When tetragonal In4PN2Sb (P-4m2) is calculated with PBEsol+D3(BJ), the V/N is 21.2 A^3/atom.
When trigonal HfMoSi2C4 (P3m1) (biaxial ε∥ = +2%, (0001) plane) is calculated with DFT (PBEsol), the V/N is 12.5 A^3/atom.
When orthorhombic InAlPAs (Pmm2) (ε_[001] = -1.5%, uniaxial) is calculated with PET-MAD-S 1.6 (machine-learned potential), the V/N is 24.1 A^3/atom.
When Zn2TiSnO6 (R3) is calculated with hybrid DFT (HSE06), the V/N is 10.9 A^3/atom.
When monoclinic ZrTi2O6 (Cm) (at 2.5 GPa) is calculated with CHGNet 0.3.0 (machine-learned potential), the V/N is 11.8 A^3/atom.
When triclinic Zn3CdSSe2Te (P1) (ε_[001] = +1.6%, uniaxial) is calculated with DFT (r2SCAN), the V/N is 24.8 A^3/atom.
When tetragonal BaIrGe (P4/nmm) (biaxial ε∥ = -1.5%, (001) plane) is calculated with DFT (r2SCAN), the V/N is 29.0 A^3/atom.
We ran DFT (r2SCAN) on cubic LiVCoAl (F-43m) (biaxial ε∥ = -2.4%, (001) plane) and found that its V/N is 11.4 A^3/atom.
When rhombohedral LaAlO3 (R-3c) is calculated with SCAN+rVV10, the V/N is 10.8 A^3/atom. Experimentally, LaAlO3 (R-3c) has a volume of 11.05 Å³/atom (diffraction).
We ran DFT (r2SCAN) on triclinic CaB2ZrS3O3 (P1) and found that its V/N is 15.3 A^3/atom.
When tetragonal Si5C3 (I-42m) is calculated with non-SCC DFTB (tight binding), the V/N is 14.2 A^3/atom.
We ran MACE-MPA-0+D3(BJ) (machine-learned potential) on orthorhombic Nb2O5 (Pmmn) and found that its V/N is 14.5 A^3/atom. Measurements on Nb2O5 (C2/c) find a volume of 11.91 Å³/atom (diffraction).
When rhombohedral ZnSiAs2 (R3m) (at 4.5 GPa) is calculated with PET-OMat-S (machine-learned potential), the V/N is 21.2 A^3/atom.
When Sn3PtS7Te (R3m) is calculated with DFT (PBEsol), the V/N is 23.9 A^3/atom.
When rock-salt NbC (ε_[111] = +2.25%, uniaxial) is calculated with DFT (LDA), the V/N is 11.2 A^3/atom. As measured, unstrained NbC (Fm-3m) has a volume of 11.16 Å³/atom (diffraction).
We ran hybrid DFT (HSE06) on NaRbKAs (F-43m) and found that its V/N is 33.9 A^3/atom.
When InB3N3As (P3m1) is calculated with DFT (r2SCAN), the V/N is 12.3 A^3/atom.
We ran HSE12s+SOC on cubic ScPdAuSn (F-43m) and found that its V/N is 18.3 A^3/atom.
We ran hybrid DFT (HSE06) on trigonal In6N5As (P31m) and found that its V/N is 17.1 A^3/atom.
When cubic VRh3 (Pm-3m) (ε_[111] = +1.5%, uniaxial) is calculated with HSE12, the V/N is 13.2 A^3/atom. In the lab, unstrained VRh3 (Pm-3m) shows a volume of 13.66 Å³/atom (diffraction).
When monoclinic YVOSe2 (C2/m) is calculated with DFT (r2SCAN), the V/N is 18.0 A^3/atom.
When tetragonal Ba2BeN2 (I4/mmm) (ε_[100] = -1.5%, uniaxial) is calculated with DFT (PBEsol), the V/N is 19.6 A^3/atom.
We ran DFT (LDA) on tetragonal Ca6MgCd3InGa (I4mm) and found that its V/N is 25.8 A^3/atom.
We ran SCAN+rVV10 on NaCl-type MgSe (ε_[111] = -0.75%, uniaxial) and found that its V/N is 20.1 A^3/atom.